DFT results

## Cs2AgSbBr6 double perovskite (Fm-3m)
r²SCAN results
average volume per atom: 35.4 Å³/atom

## Hf3Si3N8 (R3), +1% [1-100] uniaxial strain
CHGNet 0.3.0 (machine-learned potential) results
average volume per atom: 12.0 Å³/atom

## nickel copper arsenide (Ni2Cu9As3) (Amm2)
GGA-PBE results
average volume per atom: 12.7 Å³/atom

## zinc metasilicate (C2/m)
PET-MAD-S 1.6+D3(BJ) (machine-learned potential) results
average volume per atom: 9.3 Å³/atom
experiment: ZnSiO3 (C2/c): volume 11.05 Å³/atom (diffraction)

## TiHfSrSnO6 (Pmm2)
GGA-PBEsol results
average volume per atom: 13.2 Å³/atom

## Ag-Ni-Sn compound Ag5NiSn2 (Pm), biaxially strained by +0.5% in the (100) plane
SevenNet-0 (machine-learned potential) results
average volume per atom: 18.4 Å³/atom

## aluminum scandium oxide (AlSc3O6) (R3), -3% [0001] uniaxial strain
PET-MAD-S 1.6 (machine-learned potential) results
average volume per atom: 10.6 Å³/atom

## germanium (Cmcm)
LDA results
average volume per atom: 23.6 Å³/atom
experiment: Ge (Fd-3m): volume 22.63 Å³/atom (diffraction)